First-principles data

r²SCAN+rVV10 run on AgAlSiO4 (I-4) finished: mean atomic volume = 13 Å³/atom
DFT-HSE06 run on Mg2 Ni1 Pd1 (No. 225), on the lattice of Mg2NiCu finished: total magnetic moment per atom = 0.1 μB per atom
DFT-HSE06 run on Os1 Se1 Te1 (No. 31), on the lattice of FeTeSe finished: calculated bandgap energy = 1.3 eV
DFT-HSE06 run on CdIn2Te2Se2 (C2) finished: mean atomic volume = 33 Å³/atom
DFT-HSE06 run on Mg2CdZnO4 (I-42m) finished: lowest zone-center optical phonon frequency (negative if imaginary) = 133.5 1/cm
DFT-HSE06 run on V3Al4 (Immm) finished: calculated bandgap energy = 0.0 eV
DFT-r2SCAN run on Au1 Hf2 Ni1 (No. 99) finished: ρ(300 K) = 22 μΩ·cm
DFT-HSE06 run on Au1 In1 Se4 (No. 12) (remark: doubtful: it relaxed to a cell whose proportions differ from the given one's by over 8%) finished: formation energy per atom = -0.2 eV/atom
DFT (LDA) run on O6 S1 Sb2 (No. 15) (remark: doubtful: it relaxed to a cell whose proportions differ from the given one's by over 8%) finished: hole effective mass (harmonic mean over directions) = 1.285 m_0
revPBE0 run on Ga1 O1 (No. 44), +1% uniaxial strain along [010], other dimensions held finished: calculated bandgap energy = 3.5 eV
WC run on Ag1 S1 Sb1 (No. 31) finished: average DOS within approximately ±0.2 eV of the Fermi level = 0.331 states/eV per atom
DFT-PBEsol run on BaSrCaB2O6 (Cm) finished: bulk modulus B = 91 GPa
MACE-MPA-0 (machine-learned potential) run on O4 Sb1 Y1 (No. 141) finished: elastic stiffness c44 = 45.65 GPa, Poisson's ratio (Voigt–Reuss–Hill average) = 0.324, longitudinal wave velocity of the polycrystalline aggregate = 5.980 km s⁻¹, S-wave velocity of the polycrystalline material = 3.051 km s⁻¹, θD from the mean sound velocity = 411.1 K
DFT-r2SCAN run on ScNi (Pm-3m) finished: mean atomic volume = 16 Å³/atom [experiment: volume = 15.94 Å³/atom (diffraction)]
SG4 run on Mg1 N2 Sn1 (No. 141) (remark: doubtful) finished: hole effective mass (harmonic mean over directions) = 0.870 m_0
DFT-PBEsol run on HfTaNbC3 (P4mm) finished: lowest zone-center optical phonon frequency (negative if imaginary) = 85.77 1/cm, basal-plane resistivity due to electron-phonon scattering at room temperature = 27.20 μΩ·cm, phonon-induced electrical resistivity in the c direction at room temperature = 20.01 μΩ·cm, λe-ph = 0.752, mean free path of electrons at room temperature = 4.509 nm
DFT-r2SCAN run on Sc2 Zn1 (No. 139) finished: density = 4.119 g/cm3, mean nearest-neighbour distance = 2.869 Å, lattice parameter a = 3.291 Å, c-axis lattice parameter = 11.56 Å, mean distance between the scandium site and the 12 closest atoms = 3.173 Å
MACE-MPA-0 (machine-learned potential) run on Ag1 O4 Sr2 (No. 139) (remark: without LO-TO splitting) finished: ω_max(Γ) = 545 1/cm
DFT-r2SCAN run on Zr2TaVN4 (P3m1) finished: basal-plane resistivity due to electron-phonon scattering at room temperature = 107.1 μΩ·cm, phonon-induced electrical resistivity in the c direction at room temperature = 83.67 μΩ·cm, λe-ph = 0.760, mean free path of electrons at room temperature = 2.399 nm
DFT (LDA) run on SnGe5 (P3m1), at 4.5 GPa finished: calculated bandgap energy = 0.0 eV
DFT-PBEsol run on TiSiC2 (P63mc), at 5 GPa (remark: without LO-TO splitting) finished: ω_max(Γ) = 811 1/cm
PET-OMat-S (machine-learned potential) run on Co1 F6 Sb1 (No. 148) finished: elastic stiffness c44 = 25.52 GPa, Poisson's ratio (Voigt–Reuss–Hill average) = 0.049, longitudinal wave velocity of the polycrystalline aggregate = 3.261 km s⁻¹, S-wave velocity of the polycrystalline material = 2.247 km s⁻¹, θD from the mean sound velocity = 289.3 K
SevenNet-l3i5 (machine-learned potential) run on Ag2 Ga2 Pd1 Pt3 (No. 107) finished: mean atomic volume = 16 Å³/atom
DFT-PBEsol run on Cu1 Ga1 Ni1 Ru1 (No. 216) finished: average DOS within approximately ±0.2 eV of the Fermi level = 1.054 states/eV per atom, avg. Fermi velocity vF = 2.687 10⁵ m/s, Hill shear modulus = 65.42 GPa, E_VRH = 177.8 GPa, elastic stiffness c11 = 244.2 GPa, elastic stiffness c12 = 193.8 GPa